Computed values

1. NiPt in P3m1, no. 156: GGA-PBE volume 14 A^3/atom
2. Li<sub>2</sub>NbO<sub>6</sub>Ta in C2/c, no. 15: MACE-MPA-0 (machine-learned potential) heat of formation -2.7 eV per atom
3. wurtzite InP in P63mc: revPBE+D3(BJ) volume 25 A^3/atom; vs observed: InP (F-43m): volume 25.27 Å³/atom (diffraction)
4. MnPtAs in F-43m: r2SCAN meta-GGA volume 18 A^3/atom
5. Mg<sub>8</sub>S<sub>7</sub>Se in P3m1, no. 156: DFT-LDA volume 22 A^3/atom
6. hexagonal Cl<sub>3</sub>CsMg in P6<sub>3</sub>/mmc, no. 194, -4.5% biaxial strain in the (0001) plane: PET-OMAD-S (machine-learned potential) (remark: without LO-TO splitting) highest optical phonon frequency at Γ 386 cm^-1
7. PtSe<sub>4</sub>Ta in P2/m, no. 10: rSCAN (remark: doubtful: it includes the strain energy of another functional's geometry) heat of formation -0.6 eV per atom
8. Ge<sub>5</sub>Si<sub>3</sub> in P3m1, no. 156, +1% biaxial strain in the (0001) plane: GGA-PBE strain along the (0001) plane normal -0.284 %